Calculated properties

| Compound | Space group | System | experiment | Theory | Average volume per atom [A^3/atom] |
|---|---|---|---|---|---|
| zinc-blende ZnTe | - | - | volume = 28.22 Å³/atom (diffraction) | r2SCAN | 28.3 |
| ordered In₀.₅Al₀.₅N | Cm | - | - | PET-OMAD-S (machine-learned potential) | 12.8 |
| Nb₄VSe₈ | P6₃/mmc | at 2 GPa | - | PBEsol | 19.2 |
| MnP-type NiSi | Pnma | - | volume = 12.15 Å³/atom (diffraction) | PBE | 12.3 |
| Ca₂GeO₄ | Pbam | - | Ca2GeO4 (Pnma): volume = 14.46 Å³/atom (295 K, diffraction) | r2SCAN | 11.9 |
| Sb2Te3 | R-3m | - | volume = 31.97 Å³/atom (302 K, diffraction) | LDA | 30.9 |
| cubic perovskite BaMoO₃ | Pm3̄m | - | - | PW91 | 13.5 |
| KYHf₂Se₆ | Amm2 | - | - | PBEsol | 27.8 |
| CoPdF4 | Cmmm | - | - | SevenNet-l3i5 (machine-learned potential) | 13.1 |
| cinnabar-type HgTe | - | - | HgTe (F-43m): volume = 34.01 Å³/atom (diffraction) | SevenNet-l3i5 (machine-learned potential) | 29.9 |
| zinc-blende AlP | F4̄3m | uniaxial strain ε = -1.5% along [110] | - | LDA | 19.8 |
| cubic GeSe | - | - | GeSe (Pnma): volume = 22.57 Å³/atom (diffraction) | PBE | 22.6 |
| Mg3ZnTe4 | Pm-3m | - | - | PBEsol | 25.2 |
| TiSn₂S₃Se₃ | P3m1 | - | - | PBE+D3(BJ) | 22.7 |
| MgPd6Au | P4/mmm | +4.5% biaxial strain in the (110) plane | - | PBEsol | 15.8 |
| SrNiOTe | Cmcm | at 2 GPa | - | PBE | 21.5 |
| CaAl2Si2-type BaMg₂As₂ | - | - | - | SCAN | 27.1 |
| GeSiO4 | Cmmm | +3% biaxial strain in the (001) plane | - | PBEsol | 9.0 |
| ordered Ba₀.₅Ca₀.₅AuSi | Pmm2 | - | - | PBEsol | 24.2 |
| ordered ZnS₀.₅Se₀.₅ | Pmn2₁ | -0.8% biaxial strain parallel to (010) | - | vdW-DF-cx | 21.5 |
| WMo3S8 | Pmm2 | +1.5% biaxial strain in the (010) plane | - | rev-vdW-DF2 | 18.3 |
| LiOsCa₂O₆ | Fm3̄m | - | - | rVV10 | 11.4 |
| LuYTa₂O₈ | P2 | - | - | MACE-MPA-0 (machine-learned potential) | 12.6 |
| Sc₂GeSiO₇ | Cm | - | - | PBEsol | 11.9 |
| Ti₂CN | P4/mmm | at 8 GPa | - | LAK | 9.8 |
| rock-salt TiC | Fm3̄m | - | volume = 10.13 Å³/atom (diffraction) | LAK | 10.3 |
| Ba₂TiSnO₆ | P4/mmm | -0.8% biaxial strain parallel to (100) | - | PBE | 13.6 |
| Pt₅Pd₃Si₈ | Pm | uniaxial strain ε = -2% along [001] | - | PBEsol | 14.7 |
| ordered InAs₀.₅Sb₀.₅ | P3m1 | at 3 GPa | - | PBEsol | 29.5 |
| BaSnCO | P3m1 | - | - | rev-vdW-DF2 | 20.7 |
| CuS | P42/mmc | -1.5% uniaxial strain along [110] | unstrained CuS (P63/mmc): volume = 17.04 Å³/atom (diffraction) | PBEsol | 17.6 |
| PbCl₂ | P3m1 | - | PbCl2 (Pnma): volume = 25.91 Å³/atom (diffraction) | r²SCAN+rVV10 | 30.3 |